Computed values

Formula & Space group & Case & Functional & Remark & Result & measured \\
\hline
W$_2$VSnS$_8$ & Imm2 & -0.75% biaxial strain parallel to (010) & r²SCAN+rVV10 & - & net magnetization 0.11 μ_B/atom & - \\
Mg4La4BiAs3O2 & Amm2 & - & DFT (PBEsol) & - & wavenumber of the lowest-lying optical phonon at the Brillouin zone centre (negative if imaginary) 69.28 1/cm & - \\
barium orthovanadate & R-3m & -1% biaxial strain parallel to (0001) & r2SCAN meta-GGA & - & calculated energy gap 4.16 eV & unstrained Ba3V2O8 (R-3m): band gap = 3.8 eV (powder, diffuse reflectance) \\
PbHgSe$_2$ & R-3m & - & HSE06 hybrid DFT & doubtful & calculated energy gap 0.22 eV & - \\
BaSrPb$_2$Zn$_2$N$_4$ & Amm2 & - & PET-MAD-S 1.6 (machine-learned potential) & - & wavenumber of the lowest-lying optical phonon at the Brillouin zone centre (negative if imaginary) -197.4 1/cm & - \\
RuPdSi$_4$ & R-3m & - & HSE06 hybrid DFT & - & D(E) averaged from about 0.2 eV below to about 0.2 eV above E$_F$ 0.298 states/eV per atom & - \\
SnGeSi$_8$ & Imm2 & - & DFT (PBEsol) & doubtful: the gap is so narrow that the bands may be crossed or inverted & calculated energy gap 0.14 eV & - \\
Hg3Bi2S2Cl8 & C2/m & +1.6% biaxial strain in the (100) plane & r²SCAN+D3(BJ) & doubtful & effective mass of electrons 1.32 mₑ & - \\
Zr$_3$GeO & Cmcm & - & SevenNet-l3i5 (machine-learned potential) & without LO-TO splitting & ω$_{max}$(Γ) 469 1/cm & - \\
Mg4ZnSeTe4 & R3m & - & mBEEF & doubtful: it includes the strain energy of another functional's geometry & enthalpy of formation -0.99 eV/atom & - \\
AuAlSiSe4 & I-4 & - & DFT-LDA & - & enthalpy of formation -0.45 eV/atom & - \\
WAu$_4$ & I4/m & +2% [100] uniaxial strain & EAM (force field) & - & strain energy 1.034 meV/atom; σ$_{uniaxial}$ (tensile > 0) 0.984 GPa & - \\
C3H9ClSi & P21/m & at 4 GPa & r²SCAN+D3(BJ) & - & effective mass of electrons 1.11 mₑ & - \\
CsTlAu$_2$I$_4$ & I222 & in the RbTlAu$_2$I$_4$ lattice & HSE06 hybrid DFT & - & calculated lowest direct bandgap 3.918 eV & - \\
Tl$_2$MnF$_6$ & P-3m1 & - & r2SCAN meta-GGA & - & m$_h$* (harmonic average over directions) 1.768 mₑ; shear modulus (VRH average) 10.52 GPa; E$_{VRH}$ 28.52 GPa; stiffness matrix element C11 55.22 GPa; stiffness matrix element C12 33.10 GPa; stiffness matrix element C13 22.36 GPa & - \\
La$_3$RhCd$_3$Sn$_2$ & P-62m & - & PET-MAD-S 1.6 (machine-learned potential) & - & wavenumber of the lowest-lying optical phonon at the Brillouin zone centre (negative if imaginary) 37.00 1/cm & - \\
Al$_5$N$_3$PAs & Imm2 & +1% biaxial strain parallel to (010) & r2SCAN meta-GGA & - & calculated energy gap 0.00 eV & - \\
CaRuPb$_2$O$_6$ & R3 & R3 ordering, 71% unlike pairs & HSE06 hybrid DFT & - & highest spin moment of any atom 1.703 Bohr magnetons & - \\
ZrFeCo$_4$ & F-43m & - & DFT (PBEsol) & - & volume 12.2 Å3/atom & - \\
Zr$_3$Ru$_2$Pt & P4/mmm & +1% biaxial strain parallel to (001) & DFT (PBEsol) & - & D(E) averaged from about 0.2 eV below to about 0.2 eV above E$_F$ 0.703 states/eV per atom; mean in-plane stress σ$_∥$ (positive = tensile) 1.852 GPa & - \\
CaBF$_5$ & Pmn2$_1$ & - & HSE06 hybrid DFT & - & calculated lowest direct bandgap 10.12 eV; median optical transition energy 19.63 eV & - \\
MnPdP & P-62m & spins up-up-down & r2SCAN meta-GGA & - & D(E) averaged from about 0.2 eV below to about 0.2 eV above E$_F$ 0.499 states/eV per atom; spin polarization near the Fermi level 11.32 %; highest spin moment of any atom 3.922 Bohr magnetons & - \\
RuCo2Ni2Si10 & R3m & at 6 GPa & r2SCAN meta-GGA & - & volumetric change -2.971 % & - \\
Lu$_4$ScIn$_5$ & P4/mmm & - & DFT (PBEsol) & - & enthalpy of formation -0.45 eV/atom & - \\
Pd3Al & Fm-3m & - & MVS & - & D(E) averaged from about 0.2 eV below to about 0.2 eV above E$_F$ 0.341 states/eV per atom; ⟨v$_F$⟩ 6.889 10⁵ m/s & - \\
LiNbRhGa & F-43m & - & r2SCAN meta-GGA & - & bulk modulus B 165 GPa & - \\
InGaCdO$_4$ & R3m & in the InGaZnO$_4$ lattice & HSE03 & - & calculated energy gap 2.44 eV & - \\
BaCaMo$_2$O$_8$ & I-4 & - & SCAN & doubtful: it includes the strain energy of another functional's geometry & enthalpy of formation -2.79 eV/atom & - \\
CO2 & P42/mnm & - & DFT-LDA & - & wavenumber of the lowest-lying optical phonon at the Brillouin zone centre (negative if imaginary) 119.3 1/cm & - \\
VHf2NbO8 & Cmm2 & - & r2SCAN meta-GGA & - & unit-cell parameter a 6.690 Å; lattice constant b 6.728 Å; c lattice constant 6.269 Å; volumetric mass density 7.401 g cm⁻³; mean nearest-neighbor separation 2.007 Å & - \\
cubic mercuric telluride & F-43m & - & DFT (PBEsol) & - & volume 34.5 Å3/atom & volume = 33.85 Å³/atom (diffraction) \\
Ca$_2$ZrS$_2$Se$_2$ & I4/mmm & at 1 GPa & r2SCAN meta-GGA & - & calculated energy gap 0.15 eV & - \\